Simulation summary

MoFrCl6 (space group C2/c) was studied in r2SCAN+U+rVV10, where its valence-band effective DOS at room temperature equals 6.4e+19 cm^-3, its ΔE to next VB (same spin) equals 0.16 eV and its separation of the valence-band edges of the two spin channels equals 0.67 eV. Within r2SCAN, CoMn2Ti (space group F-43m) is found to have a plasma energy ħω_p of 2.65 eV, a root mean square (RMS) electron velocity on the Fermi surface of 2.88 ×10⁵ m/s, a ρ0λ product of 20.3 ×10⁻¹⁶ Ω m² and a spin polarization of the current of -100 %. Within r2SCAN+rVV10, LiC5H3O4N2·H2O (space group P1) is found to have an O–H nearest-neighbor distance of 0.98 angstrom, a N–H nearest-neighbor distance of 1.03 angstrom, a C–H nearest-neighbor distance of 1.08 angstrom, a C–O nearest-neighbor distance of 1.23 angstrom, a smallest carbon–carbon separation d_min of 1.36 angstrom and a Li–O nearest-neighbor distance of 1.88 angstrom. Within r2SCAN, ZrFe2Ge (space group Fm-3m) is found to have an ε1 at 633 nm of 6.5 and an imaginary part of the dielectric constant at a wavelength of 633 nm of 16. Within r2SCAN, AgHfY2 (space group P4/mmm) is found to have an Y–Ag nearest-neighbor distance of 3.15 angstrom and an Y–Hf nearest-neighbor distance of 3.33 angstrom. Within r2SCAN, β-SrSi2 (space group I41/amd) is found to have a formation enthalpy of -0.41 eV atom⁻¹. In experiments on SrSi2 (I41/amd), the formation enthalpy is -120.9 kJ/mol (298 K, Knudsen effusion mass spectrometry and weight loss). C2H3Cl3GaN (space group Pnma) was studied in r2SCAN+rVV10, where its N 2p electron count per atom (filled states) equals 3.6, its VBM-referenced center of mass of the occupied N 2p partial DOS equals -3.75 eV, its H 1s electron count per atom (filled states) equals 0.6, its VBM-referenced center of mass of the occupied H 1s partial DOS equals -4.35 eV, its Cl 3p electron count per atom (filled states) equals 5.4 and its VBM-referenced center of mass of the occupied Cl 3p partial DOS equals -0.90 eV. Within r2SCAN+rVV10, InCdCsBr4 (space group P21/m) is found to have a Cs 5p electron count per atom (filled states) of 6.0, a VBM-referenced center of mass of the occupied Cs 5p partial DOS of -7.63 eV, a Cd 4d electron count per atom (filled states) of 10, a VBM-referenced center of mass of the occupied Cd 4d partial DOS of -8.11 eV, an In 5s electron count per atom (filled states) of 1.9 and a VBM-referenced center of mass of the occupied In 5s partial DOS of -2.38 eV. InRhF6 (space group R-3) was studied in r2SCAN + SOC, where its SOC-induced valence-band spin splitting equals 0.00 meV, its coefficient α of the SOC-induced valence-band spin splitting equals 0.00 eV Å, its spin splitting of the conduction band equals 0.00 meV and its spin-splitting coefficient αCB equals 0.00 eV Å. Within r2SCAN+rVV10, K2UO2Br4 (space group C2/m) is found to have a potassium electric field gradient (Vzz) of 0.46 ×10²¹ V/m², a η of the EFG at K of 0.75, a magnitude of the K quadrupole coupling constant of 0.664 MHz, a K NQR frequency ν_NQR (highest line) of 0.362 MHz, a uranium electric field gradient (Vzz) of 67.2 ×10²¹ V/m² and a η of the EFG at U of 0.11. AuAgCs4F (space group P21/m) was studied in r2SCAN, where its theoretical VBM–CBM gap equals 0.00 eV. Within r2SCAN, Zn3PdCa (space group Cmcm) is found to have a ρλ figure of merit along the worst transport axis of 18.2 ×10⁻¹⁶ Ω m². IrMn4V5 (space group P4/mmm) was studied in r2SCAN, where its lightness in the CIE L*a*b* color space equals 76, its CIELAB a* (+ red, − green) equals 2, its CIELAB b* equals 1 and its chroma (C*ab) equals 2. Within r2SCAN+rVV10, C2H12Br4HgN2O (space group P21/m) is found to have a Bader volume averaged over N sites of 12.3 Å3, a Bader volume averaged over H sites of 3.8 Å3, a Bader volume averaged over Hg sites of 24.1 Å3, a Bader volume averaged over C sites of 8.0 Å3, a Bader volume averaged over O sites of 18.9 Å3 and a Bader volume averaged over Br sites of 37.2 Å3. C3H14FInN2O6P2 (space group P-1) was studied in r2SCAN+rVV10, where its energy above hull (E_hull) equals 59 meV atom⁻¹, its cohesive energy equals 4.20 eV atom⁻¹ and its density ρ equals 2.40 g/cm^3. h-FeLuO3 (space group P63cm) was studied in r2SCAN+U, where its iron electric field gradient (Vzz) equals -10.2 ×10²¹ V/m² and its η of the EFG at Fe equals 0.19. Within r2SCAN, Pd4YLaSi4 (space group P4/mmm) is found to have an imaginary part of the interband dielectric function at 3 eV of 8.0 and an imaginary part of the interband dielectric function at 5 eV of 7.7. Within r2SCAN, FeSi2 (space group C2/m) is found to have a partial DOS of Fe 3d states at EF per eV and Fe atom of 0.68 and a partial DOS of Si 3p states at EF per eV and Si atom of 0.095. NpAuN (space group P4/nmm) was studied in r2SCAN, where its lightness in the CIE L*a*b* color space equals 72, its CIELAB a* (+ red, − green) equals 5, its CIELAB b* equals 6 and its chroma (C*ab) equals 8. Within r2SCAN + SOC, Sn3Se2S2 (space group C2/m) is found to have a SOC-induced valence-band spin splitting of 0.00 meV, a coefficient α of the SOC-induced valence-band spin splitting of 0.00 eV Å, a spin splitting of the conduction band of 0.00 meV and a spin-splitting coefficient αCB of 0.00 eV Å. Within r2SCAN+rVV10, BeKCsBr4 (space group P21/m) is found to have a conduction-band effective mass of 0.35 m0. Within r2SCAN + SOC, SnCa2O2S2 (space group C2/m) is found to have a bandgap (r2SCAN, SOC included) of 2.76 eV. Within r2SCAN, MoNiRu2 (space group P4/mmm) is found to have a spectral reflectance R(λ) at 450 nm of 71 %, a spectral reflectance R(λ) at 550 nm of 70 %, a spectral reflectance R(λ) at 633 nm of 72 % and a spectral reflectance R(λ) at 650 nm of 72 %. Within r2SCAN, AuPd3Ba2 (space group R-3m) is found to have a magnitude of the Pd quadrupole coupling constant of 196 MHz and a Pd NQR frequency ν_NQR (highest line) of 58.7 MHz. Within r2SCAN, SnPt2CaSi (space group P4/nmm) is found to have an imaginary part of the interband dielectric function at 0.5 eV of 37, an imaginary part of the interband dielectric function at 0.75 eV of 35, an imaginary part of the interband dielectric function at 1 eV of 36, an imaginary part of the interband dielectric function at 1.25 eV of 36, an imaginary part of the interband dielectric function at 1.5 eV of 22 and an imaginary part of the interband dielectric function at 2 eV of 14. Ca3Sr2 (space group Ibam) was studied in r2SCAN, where its net magnetization equals 0.028 T and its P(EF) equals 20 %. clinopyroxene CrLiGe2O6 (space group P21/c) was studied in r2SCAN+U, where its Ge–O nearest-neighbor distance equals 1.71 angstrom, its Cr–O nearest-neighbor distance equals 1.92 angstrom and its Li–O nearest-neighbor distance equals 2.03 angstrom. CdHg3Se4 (space group I-42m) was studied in r2SCAN+rVV10, where its total DOS at the Fermi energy calculated with SOC equals 0.00 per eV per atom. PtSiBi (space group C2/m) was studied in r2SCAN, where its volume-normalised absorption cross-section of a small spherical particle in water over 400–700 nm equals 13 μm²/μm³ and its volume-normalised absorption cross-section of a small spherical particle in water over 700–1350 nm equals 4.8 μm²/μm³. Within r2SCAN, Pd6BaSb4 (space group P-6m2) is found to have a partial DOS of Ba 5d states at EF per eV and Ba atom of 0.40, a partial DOS of Pd 4d states at EF per eV and Pd atom of 0.29, a partial DOS of Sb 5s states at EF per eV and Sb atom of 0.055 and a partial DOS of Sb 5p states at EF per eV and Sb atom of 0.47. Within r2SCAN, Ag8BaAs4 (space group I4/m) is found to have a partial DOS of Ba 5d states at EF per eV and Ba atom of 0.20, a partial DOS of Ag 4d states at EF per eV and Ag atom of 0.087, a partial DOS of As 4s states at EF per eV and As atom of 0.013 and a partial DOS of As 4p states at EF per eV and As atom of 0.63. Within r2SCAN, SrZrPd6 (space group P4/mmm) is found to have an atomic volume of 17.3 Å^3/atom.